{"compound": "Au3MgMn2", "space_group": "#123", "method": "r²SCAN", "remark": "not the ground state", "formation energy per atom [eV/atom]": -0.41}
{"compound": "AgAsNa2Se4", "space_group": "#82", "system": "keeping the Na2AgAsS4 lattice", "method": "r²SCAN", "lowest Γ-point phonon frequency excluding acoustic modes (imaginary reported as negative) [cm^-1]": -48.81}
{"compound": "AgNiTi4", "space_group": "#123", "method": "r²SCAN", "theoretical density [g/cm3]": 6.276, "average nearest-neighbor distance [Å]": 2.713, "lattice constant a [Å]": 2.971, "c lattice constant [Å]": 10.73, "mean distance between the silver site and the 12 closest atoms [Å]": 2.924}
{"compound": "α-cristobalite SiO2", "space_group": "P41212", "system": "+2% biaxial strain in the (110) plane", "expt.": "unstrained SiO2 (P42/mnm): optical gap 8.75 eV (single crystal, 290 K, optical absorption threshold)", "method": "PBEsol+D3", "calculated direct band gap [eV]": 5.608}
{"compound": "AgInGa4S4Se4", "space_group": "P-42m", "method": "PBEsol+D3", "remark": "doubtful: it includes the strain energy of another functional's geometry", "mixing energy relative to AgIn5S4Se4 and AgGa5S4Se4 in the P-42m structure [meV/atom]": 3.550}
{"compound": "CoFeO3", "space_group": "#161", "method": "GGA-PBEsol", "remark": "without LO-TO splitting", "highest phonon wavenumber at q = 0 (without LO–TO splitting) [cm^-1]": 618}
{"compound": "CrPt5", "space_group": "#189", "method": "HSE", "remark": "not the ground state; without LO-TO splitting", "highest phonon wavenumber at q = 0 (without LO–TO splitting) [cm^-1]": 208}
{"compound": "CdAlAsSe", "space_group": "R3m", "method": "RPA@r2SCAN", "formation energy per atom [eV/atom]": -0.70}
{"compound": "CoNb2Si2", "space_group": "#71", "method": "HSE", "B_0 [GPa]": 230}
{"compound": "Ca4O8SiTi", "space_group": "#65", "method": "GGA-PBEsol", "remark": "doubtful", "average electron effective mass [m_e]": 1.09}
{"compound": "Mo3Nb2Si", "space_group": "#65", "method": "r²SCAN", "formation energy per atom [eV/atom]": -0.16}
{"compound": "Ag3Y2Zr", "space_group": "#164", "system": "keeping the Y2ZrRh3 lattice", "method": "HSE", "calculated band gap E_g [eV]": 0.00}
{"compound": "AlCu2", "space_group": "#12", "method": "SG4", "mean atomic volume [A^3/atom]": 12.5}
{"compound": "AgGaSeTe", "space_group": "#9", "system": "under 1.5 GPa pressure", "method": "HSE", "lattice constant a [Å]": 8.698, "b [Å]": 8.701, "c lattice constant [Å]": 7.099, "theoretical density [g/cm3]": 5.880, "average nearest-neighbor distance [Å]": 2.522, "minimum distance from Ga to its nearest neighbors [Å]": 2.423}
{"compound": "BeCd3S3Te", "space_group": "#156", "method": "HSE", "calculated direct band gap [eV]": 0.676}
{"compound": "magnesium germanium nitride", "space_group": "#160", "system": "biaxially strained by +1% in the (10-10) plane", "method": "r²SCAN", "mean atomic volume [A^3/atom]": 12.1}